{"compound": "kesterite-type Cu₂ZnGeS₄", "method": "PBEsol", "lowest optical phonon at the zone centre (negative if imaginary) [cm⁻¹]": 80.50}
{"compound": "Mg3AlGaS6", "space_group": "R3m", "method": "PBEsol", "remark": "doubtful", "mean electronic relative permittivity": 6.000, "long-wavelength refractive index (mean over directions)": 2.450}
{"compound": "tetragonal intermetallic Mg₂HfZr₇Zn₂", "space_group": "I4mm", "system": "uniaxial [001] strain of +3%", "method": "PBEsol", "volume [Å³ per atom]": 21.0}
{"compound": "tetragonal MgCu₂GeTe₄", "space_group": "I4̄2m", "system": "P = 2 GPa", "method": "vdW-DF-cx", "remark": "doubtful: the gap is so narrow that the bands may be crossed or inverted", "calculated band gap [eV]": 0.07}
{"compound": "3R-Lu₂CCl₂", "system": "P = 3 GPa", "method": "HSE06+D3(BJ)", "calculated smallest direct gap [eV]": 1.774}
{"compound": "shandite-type Ni₃In₂Se₂", "system": "P = 4 GPa", "method": "r²SCAN", "lattice constant a [Å]": 5.335, "lattice constant c [Å]": 13.97, "density [g/cm³]": 8.151, "mean distance to the nearest neighbour [Å]": 2.393, "shortest distance from Se to its first shell of neighbours [Å]": 2.258, "longest distance from Se to its first shell of neighbours [Å]": 2.258, "experiment": "Ni3In2Se2 (R-3m) at ambient pressure: a = 5.42, c = 14.214 Å (powder XRD)"}
{"compound": "trigonal barium ruthenium iron selenide (BaRuFeSe₆)", "space_group": "P312", "method": "PBEsol", "remark": "without LO-TO splitting", "highest zone-center phonon frequency [cm⁻¹]": 278}
{"compound": "rhombohedral In₃Ga₅P₂As₆", "space_group": "R3m", "system": "P = 1 GPa", "method": "HSE06", "calculated band gap [eV]": 0.73}
{"compound": "BeCd2ZnSe4", "space_group": "R3m", "system": "on the lattice of BeCd2ZnS4", "method": "r2SCAN+D3(BJ)", "calculated band gap [eV]": 1.75}
{"compound": "tetragonal lead cadmium selenide (PbCd₃Se₄)", "space_group": "I4̄2m", "method": "PBEsol", "bulk modulus [GPa]": 46}
{"compound": "trigonal Mo₃AlCN", "space_group": "P3̄m1", "method": "r2SCAN+SOC", "density of states within about 0.4 eV of the Fermi level [states/eV per atom]": 0.743}
{"compound": "monoclinic Fr₂Na₃ICl₄", "space_group": "Cm", "method": "HSE06", "remark": "doubtful", "hole mass (harmonic mean over directions) [m_e]": 1.714}
{"compound": "ErPtBi", "space_group": "F-43m", "system": "-2% biaxial strain in the (001) plane", "method": "r²SCAN", "net magnetic moment [μB per atom]": 0.97}
{"compound": "rhombohedral magnesium cadmium zinc selenide (MgCd₃Zn₃Se₇)", "space_group": "R3m", "method": "r²SCAN", "lowest optical phonon at the zone centre (negative if imaginary) [cm⁻¹]": 21.90, "mean lattice thermal conductivity at 300 K [W/(m K)]": 5.114, "lattice thermal conductivity across the c axis at 300 K [W/(m K)]": 5.623, "lattice thermal conductivity along the c axis at 300 K [W/(m K)]": 4.096, "mean lattice thermal conductivity at 300 K with a single isotope of each element [W/(m K)]": 5.257}
{"compound": "Ba2Sr2AsSbBr2", "space_group": "P2/m", "method": "r2SCAN+D4", "remark": "doubtful", "hole mass (harmonic mean over directions) [m_e]": 0.695}
{"compound": "Ga2In2N3As", "space_group": "Cm", "method": "PET-OMat-S (machine-learned potential)", "lowest optical phonon at the zone centre (negative if imaginary) [cm⁻¹]": 47.75}
{"compound": "SrLaAg2Ge2", "space_group": "P-3m1", "method": "PBEsol", "remark": "doubtful: it relaxed to a cell whose proportions differ from the given one's by over 8%", "elastic constant C33 [GPa]": 62.35, "elastic constant C44 [GPa]": 32.05, "Poisson's ratio (Hill average)": 0.268, "longitudinal speed of sound in a polycrystal [km/s]": 3.902, "transverse speed of sound in a polycrystal [km/s]": 2.198, "elastic Debye temperature [K]": 253.1}
{"compound": "rhombohedral ordered AlP₀.₂Sb₀.₈", "space_group": "R3m", "method": "vdW-DF2", "bulk modulus [GPa]": 45}
{"compound": "rock-salt GaN", "space_group": "Fm-3m", "system": "-1% uniaxial strain along [001]", "method": "AM05", "calculated band gap [eV]": 0.48, "experiment": "unstrained GaN (hexagonal): band gap = 3.4 eV (298 K, direct, approximate)"}
{"compound": "tetragonal intermetallic CaAg₄Zn₂", "space_group": "I4/mmm", "method": "r²SCAN", "formation energy [eV per atom]": -0.17}
{"compound": "MgAl2TiO6", "space_group": "R3", "system": "-3.6% uniaxial strain along [0001]", "method": "rigid-ion Morse (force field)", "volume [Å³ per atom]": 9.2}
{"compound": "monoclinic Ca₄ClF₇", "space_group": "Pm", "method": "mBEEF", "volume [Å³ per atom]": 16.1}
{"compound": "orthorhombic zirconium titanium hafnium oxide (Zr₂TiHfO₈)", "space_group": "C222", "method": "r²SCAN", "formation energy [eV per atom]": -3.60}
{"compound": "orthorhombic Ca₄TeSeF₄", "space_group": "Cmmm", "system": "under biaxial strain of +1% in the (001) plane", "method": "PBEsol", "lowest optical phonon at the zone centre (negative if imaginary) [cm⁻¹]": 69.18}
{"compound": "tetragonal intermetallic WRuAl", "space_group": "I4mm", "method": "LDA", "density of states within about 0.2 eV of the Fermi level [states/eV per atom]": 0.459, "mean Fermi velocity [10⁵ m/s]": 4.769}
{"compound": "As4Se3Te3", "space_group": "Cm", "system": "-2% biaxial strain in the (100) plane", "method": "r2SCAN+D3(BJ)", "volume [Å³ per atom]": 25.2}
{"compound": "trigonal CsSiO₆I", "space_group": "P312", "method": "SevenNet-0 (machine-learned potential)", "volume [Å³ per atom]": 16.4}
{"compound": "tetragonal intermetallic Pd₂Ni₄ZnCd₅", "space_group": "I4/mmm", "method": "r²SCAN", "remark": "without LO-TO splitting", "highest zone-center phonon frequency [cm⁻¹]": 232}
{"compound": "monoclinic SrCaSc₂As₂O₂", "space_group": "Pm", "method": "MACE-MPA-0 (machine-learned potential)", "remark": "without LO-TO splitting", "highest zone-center phonon frequency [cm⁻¹]": 473}
{"compound": "Ca2Pd3Si", "space_group": "R-3m", "system": "+1% biaxial strain in the (11-20) plane", "method": "optPBE-vdW", "density of states within about 0.2 eV of the Fermi level [states/eV per atom]": 0.321, "energy relative to the unstrained cell [meV/atom]": 2.076, "mean in-plane stress, positive in tension [GPa]": 1.740}
{"compound": "BaSr4N2Te2", "space_group": "C2/m", "method": "PBEsol+D3", "remark": "doubtful: it relaxed to a cell whose proportions differ from the given one's by over 8%", "mean electron effective mass [electron masses]": 0.21}
{"compound": "tetragonal zinc gallium tin nitride (ZnGa₂SnN₄)", "space_group": "I4̄2m", "method": "r²SCAN", "formation energy [eV per atom]": -0.35}